Simulation summary

compound; symmetry; experimental value; method; remark; result
monoclinic ErCl3; C2/m, no. 12; -; r²SCAN+D4; 4f levels left out; calculated direct gap Eg^dir 5.42 eV
L12-ordered Mn3Ir; -; -; HSEsol; -; cell volume per atom 14.4 A^3/atom
hexagonal La2O3; P-3m1; formation enthalpy -1793 kJ/mol (298 K, combustion calorimetry); rev-vdW-DF2; -; formation energy -3.59 eV atom⁻¹
9R-BaRuO3; R-3m; a = 5.75, c = 21.6 Å (9R, ceramic); r²SCAN+D4; -; "lattice parameter along the a axis 5.754 Å; c-axis length 21.504 Å"
orthorhombic CaMgSi; Pnma, no. 62; -; r²SCAN0; -; Debye temperature (ΘD) 522 K
tetragonal HgF; I4/mmm, no. 139; a = 3.67, c = 10.9 Å (D3_1 type); rVV10; -; "lattice parameter along the a axis 3.697 Å; c-axis length 11.124 Å"
filled skutterudite CeFe4P12; -; -; r²SCAN, at 300 K with vibrations; -; cell volume per atom 13.9 A^3/atom
rhombohedral AgTaO3; R3c, no. 161; -; PBEsol; -; formation energy -2.02 eV atom⁻¹